K3Nb3O6(BO3)2 (Pmc21): calculated and measured properties

Volume
- calculated, r²SCAN: 13.26 Å³/atom
- lab: 13.17 Å³/atom (diffraction)